Zr3N4 in Fd-3m was studied in DFT-r2SCAN, where its B0 equals 216 GPa. Experiment gives Zr3N4 (I-43d) a bulk modulus of 213 GPa (equation of state).